crystal  symmetry  case  method  remark  ω_max(Γ) [cm^-1]  observed
Co₄Ge₄Pt₃  P3m1  -  PET-OMat-S (machine-learned potential)  without LO-TO splitting  300  -
Ag₃GeLa₃Si₂  P6̄2m  -  r2SCAN meta-GGA  without LO-TO splitting  247  -
KOsAlH6  P312  -  DFT (PBEsol)  without LO-TO splitting  2062  -
C₈H₁₀N₂O₃  Cc  P = 8 GPa  rVV10  doubtful: the cell isn't fully relaxed; without LO-TO splitting  3283  -
AlCoNbRu  Pmmm  -  r2SCAN meta-GGA  without LO-TO splitting  356  -
HgO₄W  Cmcm  -  PET-OMAD-S (machine-learned potential)  without LO-TO splitting  877  HgO4W (C2/c): highest zone-centre phonon = 924 cm⁻¹ (powder, Raman scattering at ambient pressure)
C₂Ge₂Nb₃Ti  P3m1  -  PET-MAD-S 1.6 (machine-learned potential)  without LO-TO splitting  590  -
C₂Ca  P1̄  -  DFT-LDA  without LO-TO splitting  1896  C2Ca (I4/mmm): highest zone-centre phonon = 1858 cm⁻¹ (Raman)
Ge₂Pt₂Y  P4/nmm  P = 6 GPa  CHGNet 0.3.0 (machine-learned potential)  without LO-TO splitting  233  -
N₂O₅Zr₄  I4cm  -  HSE06 hybrid DFT  without LO-TO splitting  776  -
Al₇As₃P₄  R3m  -  MACE-MPA-0 (machine-learned potential)  without LO-TO splitting  437  -
Ga₂MgS₂Se₂  C2  -  MACE-MPA-0+D3(BJ) (machine-learned potential)  without LO-TO splitting  346  -